Calculated properties

AlGa3AsP3 (No. 160) was studied in GW (G₀W₀@PBE), where its calculated band gap equals 1.75 eV. In experiments on bulk TiO2 (anatase, I41/amd), the band gap is 3.2 eV. Within LDA+U, the (001) facet of TiO2 (No. 62) (thickness t = 9.0 Å) is found to have a calculated band gap of 2.79 eV. When CsMgCl3 (P63/mmc) is measured, the band gap is 8.5 eV. Within PBEsol, hexagonal perovskite CsMgCl3 is found to have a calculated band gap of 4.93 eV. The (110) facet of ordered Ge0.4Si0.6 (No. 12) (slab thickness 7.7 Å, H-passivated) was studied in PW91, where its calculated band gap equals 1.49 eV. cubic CsPbCl3 (Pm-3m) was studied in PBEsol0, where its calculated band gap equals 3.08 eV. The (11-20) surface of MgZn2Se3 (P3m1) (4.1 Å film) was studied in r²SCAN, where its calculated band gap equals 3.01 eV. Within r²SCAN, a 2D sheet of GeSSe (No. 10) (1L nanosheet) (remark: doubtful: the gap is so narrow that the bands may be crossed or inverted) is found to have a calculated band gap of 0.12 eV. In experiments on bulk Ba2N (R-3m), the band gap is 0 eV (metallic, no gap). Within r²SCAN, the (10-11) facet of Ba2N (No. 166) (thickness t = 10.1 Å) is found to have a calculated band gap of 0.00 eV.